Computed values

Experimentally, AlSb (F-43m) has a volume of 28.86 Å³/atom (diffraction). r²SCAN0 predicts that cubic AlSb has a volume of 29.0 Å³ per atom.
Experimentally, LuCd4O(BO3)3 (Cm) has a volume of 11.77 Å³/atom (293 K, diffraction). optB86b-vdW predicts that LuCd$_4$O(BO$_3$)$_3$ (Cm, No. 8) has a volume of 11.8 Å³ per atom.
In the lab, TiSi2 (Fddd) shows a volume of 14.14 Å³/atom (diffraction). LDA predicts that C54 TiSi$_2$ (Fddd, No. 70) has a volume of 13.5 Å³ per atom.
Experimentally, P2Se5 (P21/c) has a volume of 26.97 Å³/atom (295 K, diffraction). SCAN gives P$_2$Se$_5$ (P2$_1$/c, No. 14) a volume of 28.4 Å³ per atom.
In experiments on Cs2Cd3Te4 (Ibam), the volume is 37.08 Å³/atom (diffraction). SCAN gives Cs$_2$Cd$_3$Te$_4$ (Ibam, No. 72) a volume of 38.8 Å³ per atom.
As measured, YAlO3 (P63/mmc) has a volume of 12.34 Å³/atom (diffraction). BLYP predicts that hexagonal YAlO3 (P63/mmc) has a volume of 12.3 Å³ per atom.
When Ni (Fm-3m) is measured, the volume is 10.94 Å³/atom (293 K, diffraction). OFR2 gives Ni (Fm-3m) a volume of 10.4 Å³ per atom.
When LiAlSi2O6 (C2/c) is measured, the volume is 9.71 Å³/atom (293 K, diffraction). vdW-DF-cx predicts that LiAlSi2O6 (C2/c) has a volume of 9.8 Å³ per atom.
In the lab, Ag2SO4 (Fddd) shows a volume of 13.40 Å³/atom (diffraction). MACE-MPA-0 (a learned potential that was trained on PBE), at its own relaxed structure and not DFT's predicts that thenardite-type Ag$_2$SO$_4$ has a volume of 14.6 Å³ per atom.
HSE06+D3 predicts that Fe2B2O5 (P-1) (remark: D3 may have made this false) has a volume of 9.9 Å³ per atom.
As measured, ScCu (Pm-3m) has a volume of 17.26 Å³/atom (diffraction). vdW-DF-cx gives CsCl-type ScCu a volume of 16.6 Å³ per atom.
Experiment gives RuAs2 (Pnnm) a volume of 16.61 Å³/atom (diffraction). revPBE gives anduoite (RuAs$_2$) a volume of 17.4 Å³ per atom.
Experimentally, K2Zn(CN)4 (Fd-3m) has a volume of 22.41 Å³/atom (diffraction). vdW-DF2 gives K$_2$Zn(CN)$_4$ (Fd$\bar{3}$m, No. 227) a volume of 22.9 Å³ per atom.
LAK gives Ti$_2$InC MAX phase a volume of 15.5 Å³ per atom.
r²SCAN+D4 predicts that CsOs2O6 (Fd-3m) has a volume of 14.5 Å³ per atom.
Measurements on Cr2O3 (R-3c) find a volume of 9.65 Å³/atom (diffraction). PBEsol predicts that α-Cr$_2$O$_3$ has a volume of 9.3 Å³ per atom.
vdW-DF2 gives CdCl2-type NiI2 (R-3m) a volume of 33.2 Å³ per atom.
r²SCANh gives L21 Co$_2$FeGe a volume of 11.6 Å³ per atom.
When K2FeGe3Se8 (P21) is measured, the volume is 28.22 Å³/atom (153 K, diffraction). vdW-DF-cx gives K$_2$FeGe$_3$Se$_8$ (P2$_1$, No. 4) a volume of 27.8 Å³ per atom.
Experimentally, Cu3Au (Pm-3m) has a volume of 13.08 Å³/atom (diffraction). MS2 predicts that L12 Cu3Au (Pm-3m) has a volume of 12.8 Å³ per atom.
Measurements on Ru2Ge3 (P-4c2) find a volume of 14.76 Å³/atom (diffraction). RPBE predicts that high-temperature Ru$_2$Ge$_3$ has a volume of 15.9 Å³ per atom.
Experiment gives Ga2SnGeS6 (Fdd2) a volume of 23.79 Å³/atom (298 K, diffraction). r²SCAN0 gives Ga$_2$SnGeS$_6$ (Fdd2, No. 43) a volume of 24.2 Å³ per atom.
Experimentally, Gd(NO3)(OH)2 (P21) has a volume of 10.11 Å³/atom (296 K, diffraction). HSE06+D3 gives Gd(NO3)(OH)2 (P21) a volume of 9.8 Å³ per atom.
In the lab, AgF (Fm-3m) shows a volume of 14.89 Å³/atom (diffraction). r²SCANh predicts that rocksalt AgF has a volume of 14.9 Å³ per atom.